{"compound": "Cd5S2Se3", "space_group": "C2", "method": "HSE06 hybrid DFT", "volume [Å^3/atom]": 27.5}
{"compound": "CaYS2", "space_group": "C2/m", "method": "DFT (PBEsol)", "volume [Å^3/atom]": 21.1}
{"compound": "beta-LaS2", "method": "r2SCAN meta-GGA", "volume [Å^3/atom]": 23.3, "lab value": "volume 22.93 Å³/atom (diffraction)"}
{"compound": "Au4Al", "space_group": "I4/m", "method": "r2SCAN meta-GGA", "volume [Å^3/atom]": 16.9, "lab value": "Au4Al (P213): volume 16.59 Å³/atom (diffraction)"}
{"compound": "Pb3S2Se", "space_group": "P21/m", "method": "PET-MAD-S 1.6 (machine-learned potential)", "volume [Å^3/atom]": 27.7}
{"compound": "Mg2Ni4C", "space_group": "I4_1/amd", "method": "DFT (PBEsol)", "volume [Å^3/atom]": 11.5}
{"compound": "Na2Ta2Se3Te", "space_group": "Cm", "method": "SevenNet-l3i5 (machine-learned potential)", "volume [Å^3/atom]": 22.0}
{"compound": "Cu2CoPbSe4", "space_group": "Fmm2", "method": "DFT (PBEsol)", "volume [Å^3/atom]": 22.4}
{"compound": "Ca4Mg2CoRh3", "space_group": "C2", "method": "DFT (PBEsol)", "volume [Å^3/atom]": 20.8}
{"compound": "Cd3Y3PtCu2", "space_group": "P-62m", "method": "PET-OMat-S (machine-learned potential)", "volume [Å^3/atom]": 21.7}
{"compound": "AgZnTe2", "space_group": "I-42d", "method": "PET-OMat-S (machine-learned potential)", "volume [Å^3/atom]": 30.6}
{"compound": "rock-salt CrN", "method": "r2SCAN meta-GGA", "remark": "not the ground state", "volume [Å^3/atom]": 9.2, "lab value": "volume 8.92 Å³/atom (diffraction)"}